DFT results

At the LAK level, Zr4C3N (Pm-3m) shows a density of states within about 0.2 eV of the Fermi level of 0.167 states/eV per atom. At the WC level, the ruthenium silicide RuSi2 (Fm-3m) (at the lattice parameters of CoSi2) shows a density of states within about 0.2 eV of the Fermi level of 0.589 states/eV per atom and a mean Fermi velocity of 6.588 10⁵ m/s. At the PBE level, Zr2Nb3N5 (R-3m) (at 1.5 GPa) (remark: doubtful) shows a density of states within about 0.2 eV of the Fermi level of 0.464 states/eV per atom. At the r2SCAN level, ZrTi4N5 (R-3m) shows a density of states within about 0.2 eV of the Fermi level of 0.406 states/eV per atom. At the r2SCAN+rVV10 level, PtTe (R-3m) (-2.4% biaxial strain in the (10-10) plane) shows a density of states within about 0.2 eV of the Fermi level of 0.445 states/eV per atom, a mean Fermi velocity of 8.477 10⁵ m/s, an energy relative to the unstrained cell of 8.401 meV/atom and a mean in-plane stress, positive in tension of -2.382 GPa. At the r2SCAN level, Ni3Cu3In2 intermetallic (R3m) (at 3 GPa) shows a density of states within about 0.2 eV of the Fermi level of 0.507 states/eV per atom. According to WC, PtAgCuAl intermetallic (Pmmm) has a density of states within about 0.2 eV of the Fermi level of 0.381 states/eV per atom and a mean Fermi velocity of 6.872 10⁵ m/s. According to r2SCAN, ScGe2GaTe5 (P3m1) has a density of states within about 0.2 eV of the Fermi level of 0.383 states/eV per atom. At the WC level, LaNiC2 (lanthanum nickel dicarbide) (Amm2) shows a density of states within about 0.2 eV of the Fermi level of 0.525 states/eV per atom and a mean Fermi velocity of 2.898 10⁵ m/s. At the RPBE level, Ta3B2Si (P-3m1) shows a density of states within about 0.2 eV of the Fermi level of 0.373 states/eV per atom. According to PBE, the zirconium tungsten carbide ZrWC2 (P-6m2) ((0001) in-plane biaxial strain of -1.2%) has a density of states within about 0.2 eV of the Fermi level of 0.630 states/eV per atom and a mean Fermi velocity of 3.191 10⁵ m/s. At the r2SCAN+D4 level, In2O3 (P-4m2) (remark: doubtful) shows a density of states within about 0.2 eV of the Fermi level of 0.085 states/eV per atom. At the PBE level, In2B2P3As (Pm) shows a density of states within about 0.2 eV of the Fermi level of 0.177 states/eV per atom. At the PW91 level, Ru3Ni intermetallic (Pmmm) (at 7.5 GPa) shows a density of states within about 0.2 eV of the Fermi level of 1.173 states/eV per atom and a mean Fermi velocity of 3.899 10⁵ m/s. At the r2SCAN level, Ag5CuSn2 (Pmm2) shows a density of states within about 0.2 eV of the Fermi level of 0.272 states/eV per atom. At the LDA level, ZrTe2 (zirconium(IV) telluride) (P-3m1) ((0001) in-plane biaxial strain of +1%) shows a density of states within about 0.2 eV of the Fermi level of 0.315 states/eV per atom, a mean Fermi velocity of 5.087 10⁵ m/s, an energy relative to the unstrained cell of 1.581 meV/atom and a mean in-plane stress, positive in tension of 0.935 GPa. At the PBE level, InSbO4 (indium antimonate) (P-4m2) (at 2 GPa) (remark: doubtful) shows a density of states within about 0.2 eV of the Fermi level of 0.023 states/eV per atom. According to PW91, Hf2Nb (P-3m1) has a density of states within about 0.2 eV of the Fermi level of 0.940 states/eV per atom. Measurements on PdCo (alloy, Fm-3m) find an ordered moment of 2 μB (for Co, neutron diffuse scattering). At the PBE level, L10 PdCo shows a density of states within about 0.2 eV of the Fermi level of 1.129 states/eV per atom, a mean Fermi velocity of 3.361 10⁵ m/s, a spin polarisation near the Fermi level of -74.03 % and a largest spin moment on one atom of 1.970 μB. At the r2SCAN level, full-Heusler SnNi2V shows a density of states within about 0.2 eV of the Fermi level of 1.029 states/eV per atom, a mean Fermi velocity of 2.287 10⁵ m/s, a spin polarisation near the Fermi level of 39.11 % and a largest spin moment on one atom of 1.841 μB. According to LDA, the magnesium yttrium germanide MgY2Ge2 (P4/mbm) has a density of states within about 0.2 eV of the Fermi level of 0.290 states/eV per atom. According to PBEsol, Co2HfGa2 intermetallic (I4/mmm) has a density of states within about 0.2 eV of the Fermi level of 0.528 states/eV per atom. At the PBEsol level, PtGe (P213) shows a density of states within about 0.2 eV of the Fermi level of 0.312 states/eV per atom. According to rev-vdW-DF2, Ge2InSbTe5 (P3m1) (uniaxially strained by +0.5% along [11-20]) has a density of states within about 0.2 eV of the Fermi level of 0.333 states/eV per atom, an energy relative to the unstrained cell of 0.085 meV/atom and a uniaxial stress, positive in tension of 0.199 GPa. At the LDA level, SbB2N3 (Fmm2) (at the lattice parameters of AlB2N3) shows a density of states within about 0.2 eV of the Fermi level of 0.093 states/eV per atom. According to LDA, the indium sodium oxide InNa3O2 (Pmmm) has a density of states within about 0.2 eV of the Fermi level of 0.233 states/eV per atom. At the PBE level, the bismuth niobium selenide BiNbSe4 (P-6m2) ((0001) in-plane biaxial strain of -1.2%) shows a density of states within about 0.2 eV of the Fermi level of 0.830 states/eV per atom. At the PBE+D3(BJ) level, the barium mercury tin oxide BaHg2SnO5 (P3m1) (at the lattice parameters of PbHg2SnO5) shows a density of states within about 0.2 eV of the Fermi level of 0.492 states/eV per atom. At the r2SCAN level, NaBi2 (Fd-3m) (remark: doubtful: the k-mesh, or the interpolation on it, may be too coarse) shows a density of states within about 0.2 eV of the Fermi level of 0.582 states/eV per atom. At the rSCAN level, FeCoPt (C2/m) (+3% biaxial strain in the (100) plane) shows a density of states within about 0.2 eV of the Fermi level of 0.749 states/eV per atom, a spin polarisation near the Fermi level of -63.53 % and a largest spin moment on one atom of 3.077 μB. When Sn (Fd-3m) is measured, the C11 is 69 GPa (inelastic neutron scattering), the C12 is 29.3 GPa (gray tin, 300 K) and the C44 is 36.2 GPa (inelastic neutron scattering). When Sn (I41/amd) is measured, the shear modulus is 20 GPa and the Young's modulus is 55 GPa (298 K). At the PBE level, α-elemental tin shows a density of states within about 0.2 eV of the Fermi level of 0.086 states/eV per atom, a shear modulus (Hill average) of 20.33 GPa, a Young's modulus (Hill average) of 51.28 GPa, an elastic constant C11 of 54.83 GPa, an elastic constant C12 of 26.23 GPa and an elastic constant C44 of 25.75 GPa. According to WC, AgZr2 intermetallic (I4/mmm) has a density of states within about 0.2 eV of the Fermi level of 0.625 states/eV per atom.